We ran RPA+ on HSE06's orbitals on silver diffusing interstitially in tungsten diselenide (WSe₂) (bulk 2H, 1+ charge state) (remark: this method missed its lab check) and found that its E_mig (within the (0 0 1) plane) is 0.57 eV. When the (114) surface plane of PbZr₃O₈ [I4̄2m] (half a layer of O termination above 2 O (out of 3 O) and PbZr and, on the other side, O (out of 3 O) termination above O, half a layer of O and 2 Zr) is calculated with DFT-r2SCAN, the mean E_surf is 1.10 J/m², the occupied surface-state energy relative to the VBM is 0.70 eV, the E_CBM − ESS (lowest unoccupied surface state) is 0.38 eV and the average isotropic surface stress (positive = tensile) is 3.5 N/m. We ran DFT-r2SCAN on the (112) surface plane of AgPtF₆ [P1̄] (F termination above F and 4 F) and found that its mean of the two principal surface stresses (tension positive) is 1.0 N/m. When Re_W in ordered W₀.₈₇₅Mo₀.₁₂₅Se₂ [P6̄m2] (3k site at (0.83, 0.17, 0.5)) is calculated with r²SCAN+rVV10 with HSE06 band edges, the E(+/0) - E_VBM is 0.94 eV, the E_CBM - E(+/0) is 0.54 eV, the E(0/-) - E_VBM is 1.37 eV and the E_CBM - E(0/-) is 0.11 eV. We ran DFT-HSE06 on the La_Zr-Al_Zr associate in ordered Hf₀.₅Zr₀.₅O₂ [Pc] (long-range-ordered alloy) (remark: the host may rearrange around Al_Zr–La_Zr(0)) and found that its binding energy of the complex for neutral defects (> 0 is attractive) is 1.57 eV. We ran DFT-r2SCAN on a substitutionally disordered alloy of Nb₁₋ₓMoₓ (x = 0.75) [Im3̄m] and found that its ⟨dNN(Nb–Nb)⟩ is 2.80 angstrom, its mean nearest-neighbour Nb–Mo distance is 2.77 angstrom and its ⟨dNN(Mo–Mo)⟩ is 2.75 angstrom. We ran DFT-r2SCAN on dilute-limit Ru incorporation in L10 iron platinum [P4/mmm] (remark: it replaces Fe; with a chemical potential of -0.43 eV for the replaced atom) and found that its heat of solution with respect to the pure elemental solute is 0.42 eV. We ran DFT-r2SCAN on the (110) surface plane of Fe₅B₃ [I4/mcm] (half a layer of B termination above 2 Fe and, on the other side, half a layer of B termination above Fe₄B₂) and found that its mean E_surf is 2.90 J/m² and its average isotropic surface stress (positive = tensile) is 3.4 N/m. We ran r²SCAN with HSE06 band edges on Mgᵢ in Mg₆SnO₈ [Fm3̄m] (growth conditions giving the lowest defect formation energy) (remark: further charges may be stable; The perfect crystal gains by a distortion that a defect or a carrier set off in another calculation, so it is probably unstable at 0 K, and these numbers are for the undistorted form) and found that its charge-state +2 formation energy (EF at the VB maximum) is -6.55 eV and its charge-state +1 formation energy (EF at the VB maximum) is -1.10 eV. When V_Cd in ordered Cd₀.₅Zn₀.₅Te [Cm] (Wyckoff position 2a (0.24, 0, 0.74)) is calculated with DFT-HSE06, the E(2+/0) - E_VBM is 0.23 eV, the E_CBM - E(2+/0) is 1.60 eV, the E(0/-) - E_VBM is 0.31 eV, the E_CBM - E(0/-) is 1.52 eV, the E(-/2-) - E_VBM is 0.65 eV and the E_CBM - E(-/2-) is 1.18 eV. When the (0001) surface plane of BaPt [P6₃/mmc] (Pt termination above Ba) is calculated with DFT-r2SCAN, the work function is 3.31 eV. We ran r²SCAN with HSE06 band edges on S_In in calcium indium sulfide (CaIn₂S₄) [Cccm] (remark: further charges may be stable) and found that its photoluminescence linewidth at 300 K for recombination of a conduction-band electron with the defect in charge state 0 is 0.44 eV. When V_O in MgSn₂O₅ [Cmcm] (Wyckoff position 8f (0, 0.05, 0.12), at the chemical potential limit most favorable to the defect) is calculated with r²SCAN with HSE06 band edges (remark: further charges may be stable), the charge-state +2 formation energy (EF at the VB maximum) is -3.73 eV, the charge-state +1 formation energy (EF at the VB maximum) is -1.34 eV and the charge-state 0 formation energy (EF at the VB maximum) is 1.22 eV. We ran DFT-r2SCAN on the (001) surface of ScCo2RuC [P4/mmm] (ending in Co2C over ScRu and, on the other side, ending in ScRu over Co2C) and found that its mean E_surf is 2.18 J/m² and its average isotropic surface stress (positive = tensile) is 2.6 N/m. We ran DFT-r2SCAN on a substitutionally disordered alloy of Nb₅Ge₀.₇₅Ga₂.₂₅ [I4/mcm] and found that its ΔHf is -0.45 eV atom⁻¹. When the (100) surface of sarcopside-type Ni3(PO4)2 [P21/c] (ending in O over NiPO2, from the bulk band edges) is calculated with r²SCAN+U, the conduction band minimum below the vacuum level is 4.33 eV. When diiron silicide (Fe₂Si) [P3̄m1] is calculated with DFT-r2SCAN, the magnetization M is 0.00 μB/atom. When P_Ge in ordered Ge₀.₂₅Si₀.₇₅ [P4̄m2] is calculated with r²SCAN with HSE06 band edges (remark: further charges may be stable), the E(+/0) - E_VBM is 0.90 eV and the E_CBM - E(+/0) is 0.03 eV. We ran r²SCAN with HSE06 band edges on N on O's site in SiO2 [Cc] (site 4a at 0.44 0.44 0.02) and found that its zero-phonon line (ZPL) for hole capture at q = -1 is 3.79 eV, its relaxation energy E_rel (hole capture, initial charge -1) is 1.30 eV, its average phonon energy ⟨ħω⟩ for hole trapping at a defect of charge -1 is 100 meV, its Huang–Rhys factor S (lower bound, hole capture, q = -1) is 13.0, its classical barrier for nonradiative hole capture in charge state -1 is 1.19 eV and its PL peak position for radiative hole capture by the -1 charge state is 2.49 eV. We ran r²SCAN with HSE06 band edges on Zn_Ga in BaGaF₅ [P2₁2₁2₁] (remark: further charges may be stable; Its formation energy is below zero at every Fermi level, so either the crystal takes up this defect in bulk, or a competing phase that would limit it isn't listed) and found that its unpaired electron number in the q = 0 state is 1 and its unpaired electron number in the q = -1 state is 0.00. We ran r²SCAN+rVV10 with HSE06 band edges on V_P in Sr₂ZnP₂ [Cmc2₁] (Wyckoff position 4a (0, 0.44, 0.8)) (remark: further charges may be stable) and found that its photoluminescence linewidth at 300 K for recombination of a conduction-band electron with the defect in charge state +2 is 0.29 eV. When the (111) surface of Heusler ScPd2In [Fm-3m] (ending in Pd over In) is calculated with DFT-r2SCAN, the work function is 4.22 eV. When Se_Zn in ordered Cd₀.₅Zn₀.₅Se [Cm] (Wyckoff position 2a (0.75, 0, 0.24)) is calculated with r²SCAN+rVV10 with HSE06 band edges (remark: further charges may be stable), the photoluminescence linewidth at 300 K for recombination of a conduction-band electron with the defect in charge state +1 is 0.37 eV. We ran DFT-r2SCAN on the (0001) surface plane of NiPt [R3̄m] (Ni termination above Pt) and found that its work function is 4.55 eV. When Sb on Ge's site in Dy3CuGeSe7 [P63] (in the growth that favours it most) is calculated with r²SCAN with HSE06 band edges, the charge-state +1 formation energy (EF at the VB maximum) is 0.40 eV, the charge-state 0 formation energy (EF at the VB maximum) is 1.54 eV and the charge-state -1 formation energy (EF at the VB maximum) is 2.88 eV. We ran r²SCAN with HSE06 band edges on Oᵢ in Ba₂P₂TeO₉ [P1̄] (growth conditions giving the lowest defect formation energy) (remark: further charges may be stable) and found that its defect formation energy at mid-gap is 1.06 eV. When the B_Si-B_C associate in 3C-silicon carbide is calculated with DFT-HSE06, the E(+/0) - E_VBM is 0.04 eV, the E_CBM - E(+/0) is 2.19 eV, the E(0/-) - E_VBM is 1.52 eV, the E_CBM - E(0/-) is 0.71 eV, the E(-/2-) - E_VBM is 1.84 eV and the E_CBM - E(-/2-) is 0.39 eV. When the (010) surface of Ba2GeAs2 [P21/c] (ending in Ba over Ba and 2 As) is calculated with r²SCAN+rVV10, the mean of the two principal surface stresses (tension positive) is 0.4 N/m. When the (001) surface plane of molybdenum ditelluride (MoTe₂) [Cmce] (Te termination above Mo, pattern: 1 of 2 that end so, from the bulk band edges) is calculated with r²SCAN+rVV10, the conduction band minimum below the vacuum level is 4.01 eV. Experimentally, MoTe2 (P63/mmc) has an electron affinity of 4.14 eV (film, 5.6 nm, UPS valence edge combined with the Tauc gap). We ran r²SCAN with HSE06 band edges on N_O in K₃NaTh₂O₆ [C2/c] (8f (0.15, 0.27, 0.65)) and found that its zero-phonon line for electron capture in charge state 0 is 2.71 eV, its relaxation energy for electron capture in charge state 0 is 0.90 eV, its average phonon energy for electron capture in charge state 0 is 50 meV, its Huang–Rhys factor S (lower bound, electron capture, q = 0) is 18.1, its classical barrier for electron capture by multiphonon emission at a center of charge 0 is 0.91 eV and its free-to-bound emission peak (radiative electron capture, initial q = 0) is 1.81 eV. We ran DFT-r2SCAN on the (011̄2) surface plane of Ba₃CaRuO₆ [R3̄c] (O termination above BaCa, from the bulk band edges) and found that its ionization potential is 2.65 eV. When the (110) surface plane of Cu₂InGaTe₂Se₂ [C2] (Cu termination above Se, from the bulk band edges) is calculated with r²SCAN+rVV10, the ionization potential is 4.95 eV.